Calculated properties

formula; space group; case; experimental value; theory; remark; ionisation energy [eV]
chromium(III) oxychloride (CrOCl); -; freestanding sheet; -; PBE+U; -; 6.7
orthorhombic sodium manganese chloride Na2MnCl4(0 1 0) surface; Pbam; 17.6 Å thick film; -; r2SCAN; -; 5.7
WMoO6; Pm; sheet, 1 layer; -; HSE06@PBE; doubtful; 9.3
monoclinic diphosphorus triselenide (P2Se3); P21/c; freestanding sheet, 3 layers thick; -; r²SCAN+D3(BJ); -; 5.5
orthorhombic GeS; Pnma; sheet, 3 layers; GeS (orthorhombic (GeS-type, Pnma)): ionisation energy = 5.7 eV (photoemission); rev-vdW-DF2; -; 5.1
monoclinic HfS5SeZr; Pm; freestanding sheet, 2 layers thick; -; LDA; -; 5.8
orthorhombic MgSiN2; Pna21; (100) surface, 7.9 Å film; -; PBEsol; -; 4.9
monoclinic Ge2N4Si(0 1 0) surface; P21/m; 6.0 Å thick film; -; PBEsol; -; 6.3
trigonal C2FSc3(11-20) surface; P-3m1; 8.3 Å thick film; -; rSCAN; -; 3.5
α-V2O5; Pmmn; (010) surface, 17.3 Å film; -; PBE+U; -; 6.3
monoclinic magnesium zinc oxide MgZn3O4(0 1 0) surface; Cm; 4.9 Å thick film; -; HSE06@PBE; -; 7.3
1T-tin diselenide; P-3m1; freestanding sheet, 1-layer slab; -; PBE+D3(BJ); -; 5.9
Pb4C3Ge; P3m1; (11-20) surface, 7.9 Å film; -; PBE; -; 4.4
FeB-type lanthanum monosilicide(0 1 0) surface; -; 4.0 Å thick film; -; PBE; -; 2.5
rhombohedral AsSbSnZn(11-20) surface; R3m; 8.5 Å thick film; -; rev-vdW-DF2; -; 4.7
ScGaS3; P3m1; sheet, 1 layer; -; HSE06; doubtful; 5.5
trigonal magnesium zinc telluride MgZnTe2(11-20) surface; P3m1; 8.9 Å thick film; -; PW91; -; 5.7
trigonal Al2As3B(11-20) surface; P3m1; 7.6 Å thick film; -; PBEsol; -; 5.2
monoclinic Br2I2PbSr; C2/m; freestanding sheet, 2 layers thick; -; PBE+D3(BJ); -; 6.6
rhombohedral BiSbTe3; R3m; freestanding sheet, 1-layer slab; -; r²SCAN+D4; doubtful; 5.3
In2AlP2Sb; Imm2; (010) surface, 6.4 Å film; -; HSE06; -; 5.0
GaAlP2; R3m; (11-20) surface, 9.7 Å film; -; LAK; -; 6.0
monoclinic BaS3Se(0 0 1) surface; P21/m; 13.6 Å thick film; -; PBE+D3(BJ); -; 4.6
4H-SiC; P63mc; (10-10) surface, 10.7 Å film, hydrogen-capped; -; PW91; -; 5.1
wurtzite aluminum nitride(11-20) surface; P63mc; 7.8 Å thick film; AlN (P63mc): ionisation energy = 9.5 eV (air-exposed epitaxial film, unchanged after sputter and anneal, synchrotron ARUPS); HSE06@PBE; -; 6.6
rhombohedral SSeW; R3m; freestanding sheet, 4 layers thick; -; LDA; doubtful; 3.6
R8 Ge; R-3; (10-10) surface, 9.4 Å film, hydrogen-capped; -; PBE; -; 4.5
trigonal Al4As2PSb(11-20) surface; P3m1; 10.2 Å thick film; -; PBE; -; 5.0
rhombohedral zinc germanium nitride (ZnGeN2); R3m; (11-20) facet, 4.8 Å thick film; -; r2SCAN; -; 5.7
wurtzite InAs; P63mc; (10-10) surface, 14.9 Å film; InAs (F-43m): ionisation energy = 5.3 eV (photoemission threshold); PBE; -; 4.8
rhombohedral boron nitride; -; freestanding sheet, 1-layer slab; -; HSE06@PBE; -; 6.6
monoclinic Bi4S5Se; Pm; freestanding sheet, 3 layers thick; -; r²SCAN+D4; doubtful; 5.9